Simulation summary

According to r²SCAN, CaMgSnO4 (P21/c) has a V/N of 11.4 A^3/atom. According to r²SCAN, CuAsTeSe (P21/c) has a V/N of 26.5 A^3/atom. According to r²SCAN, SrCaSn (F-43m) has a V/N of 39.3 A^3/atom. When SrCaSn (Pnma) is measured, the volume is 35.12 Å³/atom (diffraction). According to r²SCAN, RbNi2F6 (Fd-3m) has a V/N of 14.0 A^3/atom.